Computed values

| Compound | Space group | System | Theory | Result | lab value |
|---|---|---|---|---|---|
| Ti2VSe6 | C2/m | - | r2SCAN+D3(BJ) | unit-cell parameter a 16.10 angstrom; unit-cell edge length b 3.474 angstrom; unit-cell edge length c 7.431 angstrom; volumetric mass density 5.230 g/cm3; average nearest-neighbour interatomic distance 2.522 angstrom; conventional unit-cell parameter β 108.6 ° | - |
| triclinic AuSiAs | P1 | - | DFT (r2SCAN) | unit-cell parameter a 4.815 angstrom; unit-cell edge length b 4.815 angstrom; unit-cell edge length c 6.239 angstrom | - |
| Ir8Rh | I4/mmm | - | DFT (r2SCAN) | unit-cell parameter a 8.142 angstrom; unit-cell edge length c 3.841 angstrom; volumetric mass density 21.40 g/cm3; average nearest-neighbour interatomic distance 2.704 angstrom; separation of the closest pair of atoms 2.700 angstrom | - |
| Be2SeTe | I-42d | P substituting for Se, 1 in 16 | DFT (r2SCAN) | unit-cell parameter a 5.402 angstrom; unit-cell edge length c 10.81 angstrom; mean dopant–neighbour distance over the 4 closest atoms 2.138 angstrom; per-atom volume change ΔV/V0 -0.430 % | - |
| HfPd₂Cu | - | (100) slab, t_film ≈ 8 Å, surface ∥ parent {110}_tet | DFT (PBEsol) | unit-cell parameter a 3.932 angstrom; unit-cell edge length b 7.753 angstrom; average nearest-neighbour interatomic distance 2.711 angstrom; z_max − z_min of the atomic positions 5.901 angstrom | - |
| orthorhombic Al₂NP | Pmc2₁ | C_N center, site fraction 1/16 | DFT (r2SCAN) | unit-cell parameter a 3.433 angstrom; unit-cell edge length b 6.106 angstrom; unit-cell edge length c 5.646 angstrom; mean dopant–neighbour distance over the 4 closest atoms 1.948 angstrom; per-atom volume change ΔV/V0 0.314 % | - |
| monoclinic ordered CdGeP₀.₅As₁.₅ | C2 | - | DFT (PBEsol) | unit-cell parameter a 12.60 angstrom; unit-cell edge length b 5.912 angstrom; unit-cell edge length c 5.869 angstrom; volumetric mass density 5.347 g/cm3; average nearest-neighbour interatomic distance 2.434 angstrom; conventional unit-cell parameter β 117.2 ° | - |
| high-temperature barium metasilicate | - | - | hybrid DFT (HSE06) | unit-cell parameter a 4.581 angstrom; unit-cell edge length b 5.627 angstrom; unit-cell edge length c 12.56 angstrom | a = 4.585, b = 5.619, c = 12.45 Å (powder XRD, on the paper's own axes) |
| cinnabar-type HgSe | P3221 | - | DFT (r2SCAN) | unit-cell parameter a 4.417 angstrom; unit-cell edge length c 9.911 angstrom | - |
| monoclinic wolframite scandium orthoniobate | - | P_O center (next to 1 Nb and 2 Sc), site fraction 1/16 | DFT (PBEsol) | unit-cell parameter a 4.858 angstrom; unit-cell edge length b 5.801 angstrom; unit-cell edge length c 5.140 angstrom; mean dopant–neighbour distance over the 3 closest atoms 2.429 angstrom; per-atom volume change ΔV/V0 4.644 % | - |
| orthorhombic In₃Al₃P₂As₄ | C222 | S_As center, doped with 6.25% sulfur | DFT (r2SCAN) | unit-cell parameter a 5.832 angstrom; unit-cell edge length b 17.36 angstrom; unit-cell edge length c 5.830 angstrom; mean dopant–neighbour distance over the 4 closest atoms 2.558 angstrom; per-atom volume change ΔV/V0 0.087 % | - |
| epsilon-Fe₅Al₈ | - | Cd_Al center (12-fold site), site fraction 1/16 | DFT (r2SCAN) | unit-cell parameter a 8.838 angstrom; mean dopant–neighbour distance over the 12 closest atoms 2.705 angstrom; per-atom volume change ΔV/V0 2.120 % | - |
| monoclinic Ti₃Sn₆S₆P₂Se₁₀ | Cm | well-separated dopants | rVV10 | unit-cell parameter a 13.64 angstrom; unit-cell edge length b 11.30 angstrom; unit-cell edge length c 8.854 angstrom; shortest P···P pair distance d_min 5.710 angstrom | - |
| 1T-platinum(IV) sulfide | - | - | r2SCAN+rVV10 | unit-cell parameter a 3.553 angstrom; unit-cell edge length c 5.124 angstrom | a = 3.542, c = 5.043 Å (CdI2 type, single crystal) |
| monoclinic Mo₃S₂SeTe₃ | Cm | Fe_Mo center (next to 1 S, 2 Se and 3 Te), site fraction 1/15 | r2SCAN+rVV10 | unit-cell parameter a 13.59 angstrom; unit-cell edge length b 3.372 angstrom; unit-cell edge length c 10.99 angstrom; mean dopant–neighbour distance over the 6 closest atoms 2.526 angstrom; per-atom volume change ΔV/V0 -0.397 % | - |
| D022 TaAl3 | I4/mmm | Sc substituting for Ta, 1 in 9 | DFT (r2SCAN) | unit-cell parameter a 3.845 angstrom; unit-cell edge length c 8.559 angstrom; mean dopant–neighbour distance over the 12 closest atoms 2.844 angstrom; per-atom volume change ΔV/V0 1.108 % | - |